DFT results

Crystal, Space group, Case, Method, Result, measured
HfNiSi2 (hafnium nickel silicide), Pmn2_1, "Al-on-Ni substitution, dopant: Al, 12.5%", PBEsol, cell parameter a 3.944 Å; unit-cell parameter b 5.535 Å; c-axis lattice parameter 5.130 Å; mean dopant–neighbour distance over the 7 closest atoms 2.572 Å; ΔV_atom/V_atom 1.522 %, -
K2HCl, R-3m, -, PBE, cell parameter a 4.293 Å; c-axis lattice parameter 21.15 Å, -
FeAlF5, Immm, -, PBE, cell parameter a 3.610 Å; unit-cell parameter b 6.306 Å; c-axis lattice parameter 7.521 Å; ρ_calc 3.450 g/cm³; average nearest-neighbour interatomic distance 1.838 Å; average distance between Al and its 6 nearest neighbours 1.821 Å, "a = 3.557, b = 6.203, c = 7.429 Å (diffraction, on the paper's own axes)"
MoSSe, -, freestanding sheet, PBEsol, cell parameter a 3.202 Å; distance between the outermost atomic planes 3.224 Å, -
Hg3ZnS3Se, Pm, -, r2SCAN, cell parameter a 6.784 Å; unit-cell parameter b 4.142 Å; c-axis lattice parameter 7.177 Å; ρ_calc 6.937 g/cm³; average nearest-neighbour interatomic distance 2.466 Å; average distance between Zn and its 4 nearest neighbours 2.412 Å, -
MoCu2Rh, P-6m2, -, LDA, cell parameter a 2.624 Å; c-axis lattice parameter 8.616 Å, -
germanium, R-3m, "substitutional Ga impurity, 6.25% Ga-doped, under +1.6% (111) epitaxial strain", PBE, cell parameter a 4.141 Å; c-axis lattice parameter 9.937 Å; mean dopant–neighbour distance over the 4 closest atoms 2.492 Å; ΔV_atom/V_atom 0.088 %, -
LaCuGa3, I4mm, "Ag substituting for Cu, 1 in 5", PBEsol, cell parameter a 4.270 Å; c-axis lattice parameter 10.36 Å; mean dopant–neighbour distance over the 5 closest atoms 2.544 Å; ΔV_atom/V_atom 1.683 %, -